DFT results

Task: estimate the MACE-MPA-0 (machine-learned potential) result for KBiZr2O6 (space group Pmm2).
Answer: volume 15 Å³/atom

Task: estimate the PBE result for trigonal BaMg2P2 (space group P-3m1) ((10-10) in-plane biaxial strain of +2.4%).
Answer: volume 26 Å³/atom

Task: estimate the CHGNet 0.3.0 (machine-learned potential) result for cubic GaS8V4.
Answer: volume 18 Å³/atom
Experimentally, GaS8V4 (F-43m) has a volume of 17.34 Å³/atom (diffraction).

Task: estimate the PET-OMat-S (machine-learned potential) result for monoclinic ordered In0.5Al0.5N (space group Cm) (uniaxial strain ∥ [010]: -0.75%).
Answer: volume 13 Å³/atom

Task: estimate the PBE result for rhombohedral AlGaIn2Se6 (space group R3) (uniaxial strain ∥ [0001]: +1%).
Answer: volume 24 Å³/atom

Q: What does PBEsol give for orthorhombic CFe2 (space group Pnnm) (FM state)?
A: The volume is 9 Å³/atom.

Task: estimate the LDA result for B2 OsTi (space group Pm-3m).
Answer: volume 14 Å³/atom
When it is measured, the volume is 14.47 Å³/atom (diffraction).

Task: estimate the PBE result for tetragonal BiINaY (space group P4/mmm).
Answer: volume 33 Å³/atom

Task: estimate the PET-OMAD-S+D3(BJ) (machine-learned potential) result for orthorhombic BaO6SrTi2 (space group Amm2) (uniaxial strain ∥ [001]: -4.5%).
Answer: volume 12 Å³/atom

Task: estimate the LAK result for monoclinic Pd2S2SeTe (space group Pc).
Answer: volume 25 Å³/atom

Task: estimate the LDA+U result for triclinic O8SiSn2Ti (space group P-1).
Answer: volume 10 Å³/atom

Task: estimate the PBE+D3(BJ) result for hexagonal SeTeW (space group P-6m2).
Answer: volume 22 Å³/atom

Q: What does PBEsol give for orthorhombic CoNiSi2 (space group Pmn21) ((100) in-plane biaxial strain of +3%)?
A: The volume is 12 Å³/atom.

Task: estimate the PBEsol result for tetragonal CdP2Pb (space group P-4m2) (under 2 GPa pressure).
Answer: volume 26 Å³/atom

Q: What does MACE-MPA-0 (machine-learned potential) give for orthorhombic Co2FeMnNi4 (space group Pmm2) (uniaxial strain ∥ [100]: +2%)?
A: The volume is 11 Å³/atom.

Task: estimate the PBEsol result for Zr3Si3N8 (space group R3) (+2.4% biaxial strain in the (0001) plane).
Answer: volume 12 Å³/atom

Q: What does PBE give for trigonal CdO6Zn5 (space group P3m1) (under 12 GPa pressure)?
A: The volume is 12 Å³/atom.

Task: estimate the SevenNet-0 (machine-learned potential) result for orthorhombic O4PbSi (space group C2221).
Answer: volume 19 Å³/atom

Q: What does PBEsol give for In3BP4 (space group P-43m)?
A: The volume is 21 Å³/atom.

Task: estimate the PET-OMat-S+D3(BJ) (machine-learned potential) result for rhombohedral Li8O6Zr (space group R-3).
Answer: volume 9 Å³/atom

Task: estimate the PBE+U result for Eu2InSi2 (space group P4/mbm).
Answer: volume 25 Å³/atom

Task: estimate the LDA result for orthorhombic Ag5InSbSn (space group Pmm2) ((001) in-plane biaxial strain of -1.5%).
Answer: volume 19 Å³/atom

Task: estimate the MACE-MPA-0 (machine-learned potential) result for ThB2C (space group R-3m).
Answer: volume 13 Å³/atom

Q: What does SevenNet-l3i5 (machine-learned potential) give for tetragonal Au2Zr (space group I4/mmm)?
A: The volume is 19 Å³/atom.